DFT results

In3AlNP3 (space group Cm, monoclinic) by PET-OMat-S (machine-learned potential) (remark: without LO-TO splitting) -> highest optical phonon frequency at Γ 464 cm⁻¹
spinel CdAl2O4 (space group Fd-3m) by GGA-PBEsol (remark: without LO-TO splitting) -> highest optical phonon frequency at Γ 760 cm⁻¹
Sr2IrH5 (space group I4mm, tetragonal) by HSE (remark: without LO-TO splitting) -> highest optical phonon frequency at Γ 2000 cm⁻¹
Zr6N (space group P-31m, trigonal) by HSE (remark: without LO-TO splitting) -> highest optical phonon frequency at Γ 498 cm⁻¹
In2GaN2As (space group P3m1, trigonal) by HSEsol (remark: without LO-TO splitting) -> highest optical phonon frequency at Γ 624 cm⁻¹
Rb4ClBr3 (space group Pm-3m) by HSE (remark: without LO-TO splitting) -> highest optical phonon frequency at Γ 92 cm⁻¹
Co2ZnSn (space group Fm-3m, cubic), under biaxial strain of +2.4% in the (110) plane, other dimensions fixed by r²SCAN (remark: without LO-TO splitting) -> highest optical phonon frequency at Γ 217 cm⁻¹
Pb2Sn2S3Se (space group R-3m), -1.5% uniaxial strain along [0001] by r²SCAN (remark: without LO-TO splitting) -> highest optical phonon frequency at Γ 233 cm⁻¹
RbLiZnF6 (space group P312), -0.75% uniaxial strain along [0001] by HSE (remark: without LO-TO splitting) -> highest optical phonon frequency at Γ 472 cm⁻¹
SiC2N4 (space group Pn-3m, cubic) by GGA-PBEsol (remark: without LO-TO splitting) -> highest optical phonon frequency at Γ 2422 cm⁻¹
Sn7Ge (space group Cm, monoclinic), pressure: 6 GPa by PET-OMat-S (machine-learned potential) (remark: without LO-TO splitting) -> highest optical phonon frequency at Γ 234 cm⁻¹
Ni2CuAl3 (space group Cmmm, orthorhombic) by EAM (force field) (remark: without LO-TO splitting) -> highest optical phonon frequency at Γ 312 cm⁻¹
HfNbCu2Si4 (space group P4mm, tetragonal) by GGA-PBEsol (remark: without LO-TO splitting) -> highest optical phonon frequency at Γ 376 cm⁻¹
Ni5Al3 (space group Cmmm, orthorhombic), +1% (100) biaxial strain by EAM (force field) (remark: without LO-TO splitting) -> highest optical phonon frequency at Γ 406 cm⁻¹
MgSn5 (space group P-62m, hexagonal) by GGA-PBEsol (remark: without LO-TO splitting) -> highest optical phonon frequency at Γ 158 cm⁻¹
LaInSe2 (space group R3m, rhombohedral) by GGA-PBEsol (remark: without LO-TO splitting) -> highest optical phonon frequency at Γ 150 cm⁻¹
Rh5Zn (space group P4/mmm, tetragonal), +2.4% (001) biaxial strain by SevenNet-0 (machine-learned potential) (remark: without LO-TO splitting) -> highest optical phonon frequency at Γ 194 cm⁻¹
LiInGe2O6 (space group R3, rhombohedral) by GGA-PBEsol (remark: without LO-TO splitting) -> highest optical phonon frequency at Γ 721 cm⁻¹
magnesium metasilicate ilmenite, +2.25% shear deformation between [11-20] and [0001] by MACE-MPA-0 (machine-learned potential) (remark: without LO-TO splitting) -> highest optical phonon frequency at Γ 761 cm⁻¹; vs experiment: unstrained MgSiO3 (R-3): highest zone-centre phonon = 802 cm⁻¹ (powder, 293 K, Raman spectroscopy)
InGaCdO4 (space group R3m) by GGA-PBEsol (remark: without LO-TO splitting) -> highest optical phonon frequency at Γ 602 cm⁻¹
V4InC2As (space group P-6m2, hexagonal) by PET-OMAD-S (machine-learned potential) (remark: without LO-TO splitting) -> highest optical phonon frequency at Γ 683 cm⁻¹
SrCaN4 (space group C2, monoclinic), +2% uniaxial strain parallel to [010] by GGA-PBEsol (remark: without LO-TO splitting) -> highest optical phonon frequency at Γ 1588 cm⁻¹
Cu2SnSb (space group R-3m, rhombohedral) by MACE-MPA-0 (machine-learned potential) (remark: without LO-TO splitting) -> highest optical phonon frequency at Γ 128 cm⁻¹
RhSn (space group P63/mmc, hexagonal) by GGA-PBEsol (remark: without LO-TO splitting) -> highest optical phonon frequency at Γ 209 cm⁻¹
Nb3Pd (space group Pm-3n, cubic) by GGA-PBEsol (remark: without LO-TO splitting) -> highest optical phonon frequency at Γ 243 cm⁻¹
ReRh2 (space group Cmcm, orthorhombic), pressure: 5 GPa by PET-OMat-S (machine-learned potential) (remark: without LO-TO splitting) -> highest optical phonon frequency at Γ 263 cm⁻¹
La2GeSi (space group Amm2, orthorhombic) by GGA-PBEsol (remark: without LO-TO splitting) -> highest optical phonon frequency at Γ 263 cm⁻¹
full-Heusler Co2MnSb, pressure: 6 GPa by DFT-LDA (remark: without LO-TO splitting) -> highest optical phonon frequency at Γ 258 cm⁻¹
CoPt2Al4 (space group R-3m), +2.4% biaxial strain in the (0001) plane by MACE-MPA-0 (machine-learned potential) (remark: without LO-TO splitting) -> highest optical phonon frequency at Γ 320 cm⁻¹
Al4NPAs2 (space group P-42m) by HSE (remark: without LO-TO splitting) -> highest optical phonon frequency at Γ 511 cm⁻¹
W3Mo2Ru (space group P4/mmm, tetragonal) by PET-OMAD-S (machine-learned potential) (remark: without LO-TO splitting) -> highest optical phonon frequency at Γ 244 cm⁻¹
Mg2H2O3 (space group P-3m1, trigonal), -3% uniaxial strain parallel to [11-20] by rVV10 (remark: without LO-TO splitting) -> highest optical phonon frequency at Γ 3744 cm⁻¹